Calculated properties

With HSE06@PBE, we obtain for Ba1 C2 Ca1 O6 in #166 a theoretical E$_g$^dir of 6.108 eV.
With HSE06, we obtain for CuAu-ordered GaAs$_{0.5}$Sb$_{0.5}$ in #115 a theoretical E$_g$^dir of 0.494 eV. As measured, GaAs0.5Sb0.5 (alloy, F-43m) has a band gap of 0.81 eV.
Calculations on Al1 O8 V1 Zn4 in #10 with PBE yield a theoretical E$_g$^dir of 0.635 eV.
Calculations on dipotassium sodium hexafluoroaluminate in #225 (biaxially strained by +1% in the (111) plane) with PBE+D3(BJ) yield a theoretical E$_g$^dir of 7.082 eV.
Calculations on Ca1 I3 Na1 in #62 with revPBE yield a theoretical E$_g$^dir of 3.678 eV.
With GLLB-SC, we obtain for As2 Ba1 O8 Pb2 in #1 a theoretical E$_g$^dir of 5.798 eV.
Calculations on 2H-tin disulfide in #164 (biaxially strained by +1% in the (0001) plane) with HSE06@PBE yield a theoretical E$_g$^dir of 2.304 eV. Experiment gives unstrained SnS2 (CdI2 type (C6), P-3m1) a smallest direct gap of 2.88 eV (direct transition, optical absorption).
With LDA, we obtain for Cd2 Pb1 S1 Se2 in #164 (remark: doubtful: the gap is so narrow that the bands may be crossed or inverted) a theoretical E$_g$^dir of 0.745 eV.
Calculations on ordered Sr$_{0.5}$Ca$_{0.5}$S in #123 with rVV10 yield a theoretical E$_g$^dir of 2.361 eV.
With GW (G0W0@PBE), we obtain for ordered Ge$_{0.375}$Si$_{0.625}$ in #8 ([100] axis strained uniaxially by +1.5%) a theoretical E$_g$^dir of 1.198 eV.
With GW (G0W0@PBE), we obtain for cubic strontium fluoride (biaxially strained by -2.25% in the (001) plane) a theoretical E$_g$^dir of 10.42 eV.
Calculations on GaAlB2N4 in Amm2 (+1% uniaxial strain along [100]) with HSE06@PBE yield a theoretical E$_g$^dir of 4.554 eV.
Calculations on Hf1 Li2 Mo1 O6 in #146 (biaxially strained by +0.8% in the (0001) plane) with HSE06 yield a theoretical E$_g$^dir of 4.613 eV.
With HSE06, we obtain for Mo1 Sn2 in #180 (biaxially strained by -0.8% in the (0001) plane) a theoretical E$_g$^dir of 0.914 eV.
Calculations on zinc blende copper(I) bromide (biaxially strained by +2% in the (001) plane) with r2SCAN yield a theoretical E$_g$^dir of 0.804 eV. When unstrained CuBr (F-43m) is measured, the band gap is 3.07 eV (1.6 K).
With HSE06@PBE, we obtain for lithium metaphosphate in #160 a theoretical E$_g$^dir of 5.285 eV.
Calculations on a 2D sheet of antimony(III) telluride (+0.5% equibiaxial in-plane strain) with HSE06@PBE yield a theoretical E$_g$^dir of 1.222 eV.
With HSE06@PBE, we obtain for Ba2BiTaO6 in C2/m (-1% biaxial strain in the (100) plane) (remark: doubtful: the step to a band edge, which was taken from another method's bands, may not hold here) a theoretical E$_g$^dir of 3.610 eV. When Ba2BiTaO6 (R-3) is measured, the band gap is 3.2 eV (film, 40 nm, optical absorption).
With PBE0@PBE, we obtain for chalcopyrite zinc silicon arsenide in #122 (-3% (001) biaxial strain, out-of-plane dimension fixed) a theoretical E$_g$^dir of 2.459 eV. Experimentally, unstrained ZnSiAs2 (I-42d) has a smallest direct gap of 2.13 eV (300 K, A transition, electroreflectance).
With HSE06@PBE, we obtain for Mg2GeO4 in P-3m1 (-0.5% biaxial strain in the (0001) plane) a theoretical E$_g$^dir of 5.139 eV. As measured, Mg2GeO4 (spinel, Fd-3m) has an optical gap of 5.1 eV (film, spectroscopic ellipsometry).
Calculations on w-BN in P63mc (-1.6% uniaxial strain along [11-20]) with LDA yield a theoretical E$_g$^dir of 8.101 eV. Experiment gives BN (hexagonal (layered), P63/mmc) a smallest direct gap of 6.42 eV (film, 300 K, photocurrent excitation spectroscopy).
Calculations on a 2D sheet of S4 Sn1 Zr1 with HSE06 yield a theoretical E$_g$^dir of 1.885 eV.
Calculations on RbAuBr4 in P21/c with MS2 yield a theoretical E$_g$^dir of 1.984 eV.
Calculations on H2 Na1 O9 Sb3 in #2 with PBE yield a theoretical E$_g$^dir of 1.993 eV.